DFT results

At the PBE level, the hexagonal PdCo$_2$ (10$\bar{1}$0) surface (No. 194) (3.6-Å-thick slab) shows a surface formation energy of 1.82 J/m2.
At the LDA level, hexagonal HgSbTe$_2$ (No. 187) (remark: doubtful) shows a near-Fermi-level density of states (DOS, window half-width ≈ 0.2 eV) of 0.644 states/eV per atom and a ⟨v$_F$⟩ of 4.988 10⁵ m/s.
At the PW91 level, the dhcp aluminum (0001) surface (11.7-Å-thick slab) shows a surface formation energy of 0.78 J/m2. As measured, Al (fcc, Fm-3m) has a mean surface energy of 1.14 J/m².
At the LDA level, Ge$_{B}$ (site 2 of 3) in trigonal GaAl$_2$B$_3$N$_6$ (No. 156) (site fraction 1/12) (remark: doubtful) shows a M$_{tot}$ per cell of 0.440 Bohr magnetons and a maximum local spin moment of 0.168 Bohr magnetons.
According to PW91, tetragonal NaLiH$_2$ (No. 123) has a cell volume per atom of 11.5 A^3/atom.
According to PBE, Zn substituting for Mn in Mn2Al5 (P4/mbm) (25% Zn) has a cell parameter a of 8.865 Å, a lattice constant c of 2.730 Å, a mean distance between the dopant and its 12 nearest neighbours of 2.780 Å and a volume change per atom of 2.920 %.
At the r²SCAN level, orthorhombic TaNb$_2$MoAl$_{12}$ (No. 47) shows a cell parameter a of 3.823 Å, a b-axis length of 7.630 Å and a lattice constant c of 8.483 Å.
According to PBE, Fe$_{Ta}$ in a sheet of TaWSe$_4$ (site fraction 1/6) has an energy of substitution of 1.45 eV.
According to LDA, the rhombohedral Si$_2$CGe (11$\bar{2}$0) surface (No. 160) (6.7-Å-thick slab) has a work function of 4.63 eV.
According to r²SCAN, tetragonal barium calcium tungstate (No. 87) has a cell parameter a of 5.928 Å, a lattice constant c of 8.440 Å, a theoretical density of 6.657 g/cm^3, a mean NN distance of 2.141 Å and an average distance d$_{avg}$ from Ba to the 12 nearest atoms of 2.980 Å. Measurements on it find a = 5.93, c = 8.397 Å (diffraction).
According to PBEsol, Pb$_{Ti}$ in trigonal TiNb$_2$CN$_2$ (No. 164) (site fraction 1/4) has a near-Fermi-level density of states (DOS, window half-width ≈ 0.4 eV) of 0.402 states/eV per atom.
At the PBEsol level, cubic B$_4$P$_3$N (No. 215) shows an E$_f$ of -0.34 eV atom⁻¹.
At the r²SCAN level, In$_{Cd}$ (site 1 of 6) in monoclinic Cd$_6$S$_5$Se (No. 8) (site fraction 1/18) shows a cell parameter a of 15.56 Å, a b-axis length of 4.202 Å, a lattice constant c of 10.01 Å, a mean distance between the dopant and its 4 nearest neighbours of 2.603 Å and a volume change per atom of 0.979 %.
According to r²SCAN, cubic nickel (No. 225) has a magnetic moment of 0.72 μB per atom. In experiments on it, the saturation moment per atom is 0.6 μB (bulk value).
According to PBEsol, a (10$\bar{1}$0)-oriented film of gallium(III) nitride (approximately 14 Å thick) has an EA of 4.13 eV.
At the PBEsol level, antifluorite disodium oxide shows a Poisson's ratio (Voigt–Reuss–Hill average) of 0.229, a longitudinal acoustic velocity (polycrystalline average) of 6.133 km/s, a transverse acoustic velocity v$_T$ in polycrystalline form of 3.637 km/s and a Debye temperature derived from elastic moduli of 496.6 K.
According to r2SCAN+rVV10, Bi substituting for Mo in MoVSe4 (P-6m2) (1 in 4) has a near-Fermi-level density of states (DOS, window half-width ≈ 0.4 eV) of 0.410 states/eV per atom, a degree of spin polarisation around E$_F$ of 3.48 %, a M$_{tot}$ per cell of 5.452 Bohr magnetons and a maximum local spin moment of 1.208 Bohr magnetons.
At the PBEsol+SOC level, a (100)-oriented film of Pt$_2$GeSi (~7 Å thick ({110} of the parent tetragonal lattice), outermost Ge replaced by Zr) shows a work function of 3.14 eV.
At the SevenNet-0 (machine-learned potential) level, NaAlSi$_2$O$_6$ jadeite shows an E$_f$ of -2.78 eV atom⁻¹. When it is measured, the formation enthalpy is -3027.8 kJ/mol (jadeite, 298.15 K).
At the PBEsol level, Mn3Ge (Pm-3m) shows a near-Fermi-level density of states (DOS, window half-width ≈ 0.2 eV) of 1.112 states/eV per atom, a ⟨v$_F$⟩ of 1.868 10⁵ m/s, a degree of spin polarisation around E$_F$ of 62.47 % and a maximum local spin moment of 1.662 Bohr magnetons. Experimentally, Mn3Ge (hexagonal, P63/mmc) has an ordered moment of 2 μB (for Mn, neutron diffraction).
At the r²SCAN level, the rhombohedral ZrVC$_2$ (10$\bar{1}$0) surface (No. 166) (3.6-Å-thick slab) shows a work function of 3.20 eV.
At the HSE06@PBE level, the (11-20) surface of Al2AsSb (P3m1) (6.3 Å film) shows a calculated energy band gap of 1.11 eV.
At the r2SCAN+D3(BJ) level, the zinc blende aluminum arsenide (110) surface (4.0-Å-thick slab) shows a calculated E$_g$ (direct) of 2.580 eV. Experiment gives bulk AlAs (zincblende, F-43m) a smallest direct gap of 3.0 eV.
At the PBEsol level, the tetragonal HfTiN$_2$ (110) surface (No. 123) (6.6-Å-thick slab) shows a surface formation energy of 1.59 J/m2.
According to LDA, triclinic YScAl$_2$N$_4$ (No. 1) has a mixing enthalpy with respect to C2/m YSc$_3$N$_4$ and C2/m YAl$_3$N$_4$ of 59.65 meV per atom.
According to PBEsol, neutral V$_{Al}$ (site 5 of 5) in trigonal GaAl$_5$P$_6$ (No. 156) (supercell of 36 atoms) has an average outward relaxation of the first-neighbor shell around the defect of -0.178 Å and a maximum change in position of a host atom of 0.202 Å.
At the PBEsol level, P$_{Si}$ (site 1 of 3) in moissanite-6H (silicon carbide) (site fraction 1/24) (remark: doubtful) shows a M$_{tot}$ per cell of 0.246 Bohr magnetons and a maximum local spin moment of 0.013 Bohr magnetons.
According to rev-vdW-DF2, neutral Sn$_{i}$ in hexagonal SnMoS$_4$ (No. 187) (supercell of 24 atoms) has a calculated HOMO-LUMO gap of 0.000 eV.
According to PBEsol, a nanosheet of Bi$_2$As$_2$Se$_3$Te$_3$ (remark: doubtful) has an EA of 4.88 eV.
At the PBEsol level, Al$_{Ge}$ (site 3 of 9) in trigonal SnGe$_3$ (No. 156) (site fraction 1/27) shows an energy of substitution of 0.02 eV.
According to SevenNet-0 (machine-learned potential), orthorhombic In$_2$Ga$_2$AsN$_3$ (No. 42) has a polycrystalline shear modulus in the Voigt-Reuss-Hill approximation of 29.70 GPa, an aggregate Young's modulus Y (VRH) of 79.80 GPa, a largest normal-mode wavenumber at the simulation cell's Brillouin-zone center of 415.3 cm-1 and a mixing enthalpy with respect to P$\bar{4}$m2 InGaN$_2$ and P$\bar{4}$m2 InGaAs$_2$ of 196.5 meV per atom.
According to rVV10, orthorhombic Ta$_3$Hf$_4$TiSi$_8$ (No. 25) has a near-Fermi-level density of states (DOS, window half-width ≈ 0.4 eV) of 0.524 states/eV per atom.